| formula | symmetry | theory | ΔHf [eV per atom] | experimental value |
|---|---|---|---|---|
| orthorhombic Ba5(BO3)3F | Pnma | vdW-DF3-opt2 | -3.09 | - |
| Pd2HfIn | Fm-3m | revPBE | -0.66 | - |
| monoclinic K3Ta2AsS11 | Cc | HSE06+D3 | -0.95 | - |
| C15 ZrCo2 | Fd-3m | HSE | -0.17 | formation enthalpy = -107 kJ/mol (298 K, direct synthesis calorimetry) |
| orthorhombic LaScO3 | - | PBE0 | -3.71 | - |
| spinel CdCr2O4 | Fd-3m | revPBE+D3 | -1.65 | - |
| tetragonal Li2EuGeS4 | I-42m | BEEF-vdW | -1.28 | - |
| alpha-NbO2 | I41/a | GGA-PBEsol | -2.61 | formation enthalpy = -794.24 kJ/mol |